CdAu3 (Pm-3m) by PBE => average distance from each atom to its closest neighbor 2.977 Å, lattice constant a 4.210 Å, Cd-site bond length averaged over the 12 nearest neighbours 2.977 Å
monoclinic ordered MoSe1.25S0.75 (Cm), uniaxial strain ∥ [010]: +0.5% by r2SCAN+D3(BJ) => maximum first-shell bond length around molybdenum 2.532 Å, mean lateral strain ε_lat -0.094 %
wurtzite AlAs (P63mc) by PBE0 => theoretical energy band gap 3.12 eV; vs measured: AlAs (F-43m): band gap = 2.16 eV (approximate)
indium antimonide InSb by PBEsol => arithmetic mean of the Voigt and Reuss shear moduli 20.30 GPa, VRH Young's modulus 52.62 GPa, single-crystal elastic constant C11 60.99 GPa, single-crystal elastic constant C12 33.98 GPa, single-crystal elastic constant C44 26.68 GPa, Poisson's ratio (Voigt–Reuss–Hill average) 0.296; vs measured: shear modulus = 22.1 GPa (isotropic average of measured elastic constants), Young's modulus = 61.9 GPa (zincblende, isotropic polycrystal average), C11 = 69.18 GPa (zinc blende), C12 = 37.4 GPa (cubic), C44 = 30.19 GPa (single crystal, 298 K), Poisson's ratio = 0.298 (isotropic average of measured elastic constants)
rhombohedral Li2Sr6SbAsO12 (R-3), biaxially strained by +1.6% in the (11-20) plane, cell otherwise fixed by PW91 => theoretical minimum direct band gap 3.218 eV
Sn2SSe2Te (P3m1), on the lattice of Mo2SSe2Te by PBE+D3(BJ) => average distance from each atom to its closest neighbor 2.700 Å, Sn-site bond length averaged over the 6 nearest neighbours 2.809 Å
tetragonal lead germanide PbGe4 (I-4m2), biaxially strained by +3.6% in the (001) plane, cell otherwise fixed by PBEsol => DOS within ~0.2 eV of E_F 0.159 states/eV per atom, E_strained − E_unstrained 23.77 meV atom⁻¹, average in-plane stress (σ_xx + σ_yy)/2 (tensile > 0) 3.703 GPa
AlB3N4 (Imm2), at 6 GPa by PET-MAD-S 1.6+D3(BJ) (machine-learned potential) => cell volume per atom 9.2 Å3/atom
β-InSe, ε_biax = -0.8% in the (0001) plane by MACE-MPA-0+D3(BJ) (machine-learned potential) => E_strained − E_unstrained 1.071 meV atom⁻¹, average in-plane stress (σ_xx + σ_yy)/2 (tensile > 0) -0.722 GPa
hexagonal La2MoN2O2 (P-6m2) by MACE-MPA-0 (machine-learned potential) => softest optical mode frequency at q = 0 (negative if unstable) 11.18 cm^-1
vacancy-ordered double perovskite Rb2MoCl6 by PBE => cell volume per atom 29.6 Å3/atom
monoclinic yttrium scandium tantalum oxide YScTa2O8 (P2) by PBE (remark: doubtful) => hole effective mass m_h* harmonically averaged over directions 2.756 m₀